{"compound": "ordered Ga0.4Al0.6As", "space_group": "R3m", "system": "-4.5% isotropic strain within the (10-10) plane", "method": "PET-OMat-S (machine-learned potential)", "volume [Å^3/atom]": 22.2}
{"compound": "aluminum bismuth oxide AlBiO3", "space_group": "R-3", "system": "+2.4% isotropic strain within the (0001) plane", "method": "PBEsol+D3", "remark": "doubtful: it relaxed to a cell whose proportions differ from the given one's by over 8%", "volume [Å^3/atom]": 12.9}
{"compound": "barium iron phosphide BaFe2P2", "space_group": "I4/mmm", "system": "at a pressure of 10 GPa", "experiment": "BaFe2P2 (I4/mmm) at ambient pressure: volume 18.35 Å³/atom (diffraction)", "method": "PET-OMat-S (machine-learned potential)", "volume [Å^3/atom]": 16.4}
{"compound": "ordered CuCl0.5Br0.5", "space_group": "P3m1", "system": "+1.6% isotropic strain within the (0001) plane", "method": "GFN1-xTB (tight binding)", "volume [Å^3/atom]": 22.9}